DFT results

We ran SevenNet-0 (machine-learned potential) on tetragonal NbHfPb2O6 [P4/mmm, #123] and found that its formation energy is -2.3 eV/atom. When tetragonal B2NSb [P-4m2, #115] is calculated with PW91, the formation energy is 0.5 eV/atom. We ran PET-OMAD-S (machine-learned potential) on GaAl2BN4 [P3m1] and found that its formation energy is -1.0 eV/atom. When IrNi3GeSi3 [Pm] is calculated with GGA-PBEsol, the formation energy is -0.6 eV/atom. We ran PET-OMat-S (machine-learned potential) on rhombohedral AlGa2BP4 [R3m, #160] and found that its formation energy is -0.3 eV/atom. We ran SevenNet-l3i5 (machine-learned potential) on cubic BiCuK2Cl6 [Fm-3m, #225] and found that its formation energy is -1.3 eV/atom. We ran r2SCAN+rVV10 on trigonal InBNP [P3m1, #156] and found that its formation energy is -0.1 eV/atom. We ran GGA-PBE on cubic TaBaO3 [Pm-3m, #221] (remark: doubtful: it includes the strain energy of another functional's geometry) and found that its formation energy is -2.8 eV/atom. We ran SevenNet-0 (machine-learned potential) on orthorhombic CuYKO3 [Imm2, #44] and found that its formation energy is -1.9 eV/atom. When cubic HfS2 [Fm-3m, #225] is calculated with GGA-PBEsol (remark: doubtful: it includes the strain energy of another functional's geometry), the formation energy is -1.4 eV/atom. When rhombohedral Ti5CN4 [R-3m, #166] is calculated with GGA-PBEsol (remark: doubtful: it includes the strain energy of another functional's geometry), the formation energy is -2.0 eV/atom. When YGa2AlN4 [P-42m] is calculated with LDA (remark: doubtful: it includes the strain energy of another functional's geometry), the formation energy is -1.1 eV/atom. When hexagonal ordered In0.5Ga0.5Te [P63mc, #186] is calculated with PET-OMat-S+D3(BJ) (machine-learned potential), the formation energy is -0.3 eV/atom. When orthorhombic TiWGe2 [Pmm2, #25] is calculated with PET-MAD-S 1.6 (machine-learned potential), the formation energy is -0.1 eV/atom. We ran SevenNet-0 (machine-learned potential) on tetragonal BiLiCs2Br6 [P4/mmm, #123] and found that its formation energy is -1.4 eV/atom. We ran SevenNet-l3i5 (machine-learned potential) on rhombohedral ordered In0.75Al0.25P0.5Sb0.5 [R3m, #160] and found that its formation energy is -0.1 eV/atom. When trigonal SnCuNi2 [P3m1, #156] is calculated with r²SCAN, the formation energy is -0.1 eV/atom. When orthorhombic MgCaO2 [Imma, #74] is calculated with SevenNet-0 (machine-learned potential), the formation energy is -2.7 eV/atom. We ran GGA-PBEsol on monoclinic NiCo2RuSi8 [P2/m, #10] and found that its formation energy is -0.5 eV/atom. We ran rVV10 on trigonal HfSi3C2Ge2 [P3m1, #156] and found that its formation energy is 0.2 eV/atom. When tetragonal Sn3In3ZrSr [P4mm, #99] is calculated with SevenNet-0 (machine-learned potential), the formation energy is -0.3 eV/atom. We ran PET-MAD-S 1.6 (machine-learned potential) on hexagonal AlNbTiC [P-6m2, #187] (P-6m2 atomic arrangement with 0% mixed pairs) and found that its formation energy is -0.7 eV/atom. When columbite-type Nb2MgO6 is calculated with revPBE (remark: doubtful: it includes the strain energy of another functional's geometry), the formation energy is -2.6 eV/atom. Experimentally, Nb2MgO6 (Pbcn) has a formation enthalpy of -2576 kJ/mol (powder, DSC heat of reaction of MgO with Nb2O5). When monoclinic HfSi2N4 [Pm, #6] is calculated with GGA-PBE, the formation energy is -1.0 eV/atom.